Calculated properties

We ran r2SCAN+rVV10 on Ni2ZrSi (space group P63/mmc) (remark: the magnetic order is undecided) and found that its maximum local magnetic moment is 0.10 μ_B, its μ0M is 0.05 T, its abs(P(EF)) is 37 % and its magnetic energy difference ΔE = E_other − EFM (lowest-energy other order) is 1 meV per magnetic atom.

We ran r2SCAN+rVV10 on Gd2Mn2Cl (space group P63/mmc) and found that its maximum local magnetic moment is 7.21 μ_B, its μ0M is 0.00 T and its abs(P(EF)) is 0.0 %.

When Li2EuRh2 (space group I4/mmm) is calculated with r2SCAN, the maximum local magnetic moment is 6.63 μ_B, the μ0M is 0.75 T, the abs(P(EF)) is 73 % and the magnetic energy difference ΔE = E_other − EFM (lowest-energy other order) is 12 meV per magnetic atom.

We ran r2SCAN+U on Ba3Fe2O8 (space group No. 12) and found that its maximum local magnetic moment is 2.35 μ_B, its μ0M is 0.00 T and its magnetic energy difference ΔE = E_other − EFM (lowest-energy other order) is -3 meV per magnetic atom.

We ran r2SCAN on AlCrO3 (space group No. 161) and found that its maximum local magnetic moment is 2.45 μ_B, its μ0M is 0.77 T and its magnetic energy difference ΔE = E_other − EFM (lowest-energy other order) is 8 meV per magnetic atom.

We ran r2SCAN on Ag2MnGaTe4 (space group No. 31) and found that its maximum local magnetic moment is 4.22 μ_B, its μ0M is 0.19 T, its abs(P(EF)) is 85 % and its magnetic energy difference ΔE = E_other − EFM (lowest-energy other order) is 43.7 meV per magnetic atom.

We ran r2SCAN on ZrFe4Si2 (space group No. 58) and found that its maximum local magnetic moment is 2.58 μ_B, its μ0M is 1.15 T, its abs(P(EF)) is 4 % and its magnetic energy difference ΔE = E_other − EFM (lowest-energy other order) is 4 meV per magnetic atom.

We ran PBE on Sc2H (space group No. 164) and found that its maximum local magnetic moment is 0.27 μ_B, its μ0M is 0.10 T, its abs(P(EF)) is 54 % and its magnetic energy difference ΔE = E_other − EFM (lowest-energy other order) is 1 meV per magnetic atom.

We ran r2SCAN on Lu2VO5 (space group No. 12) and found that its maximum local magnetic moment is 0.70 μ_B, its μ0M is 0.00 T and its magnetic energy difference ΔE = E_other − EFM (lowest-energy other order) is -58.8 meV per magnetic atom.

We ran r2SCAN+U+rVV10 on MnGeO3 (space group C2/c) and found that its maximum local magnetic moment is 4.21 μ_B, its μ0M is 0.00 T and its magnetic energy difference ΔE = E_other − EFM (lowest-energy other order) is -16 meV per magnetic atom. In the lab, it shows an ordered moment of 4.29 μB (for Mn, 4 K, neutron powder diffraction).

When Ba3Mn2O5 (space group I213) is calculated with r2SCAN+U, the maximum local magnetic moment is 3.78 μ_B, the μ0M is 0.00 T and the magnetic energy difference ΔE = E_other − EFM (lowest-energy other order) is -75 meV per magnetic atom.

When Ca2Ni3Mn2O12 (space group No. 12) is calculated with r2SCAN+U, the maximum local magnetic moment is 2.52 μ_B, the μ0M is 0.00 T and the magnetic energy difference ΔE = E_other − EFM (lowest-energy other order) is -2 meV per magnetic atom.

We ran r2SCAN on Mn3FeSb4 (space group No. 12) and found that its maximum local magnetic moment is 3.84 μ_B, its μ0M is 0.95 T, its abs(P(EF)) is 8 % and its magnetic energy difference ΔE = E_other − EFM (lowest-energy other order) is 58 meV per magnetic atom.

We ran r2SCAN+U on rhodonite (CaMn4Si5O15) (remark: the magnetic order is undecided) and found that its maximum local magnetic moment is 4.25 μ_B, its μ0M is 0.00 T and its magnetic energy difference ΔE = E_other − EFM (lowest-energy other order) is -4 meV per magnetic atom.

When Rb3IrO2 (space group No. 136) is calculated with r2SCAN (remark: the magnetic order is undecided), the maximum local magnetic moment is 0.86 μ_B, the μ0M is 0.15 T and the magnetic energy difference ΔE = E_other − EFM (lowest-energy other order) is 0.0 meV per magnetic atom.

When NiCoF6 (space group No. 148) is calculated with HSE06, the maximum local magnetic moment is 1.75 μ_B, the μ0M is 0.38 T and the magnetic energy difference ΔE = E_other − EFM (lowest-energy other order) is 20 meV per magnetic atom.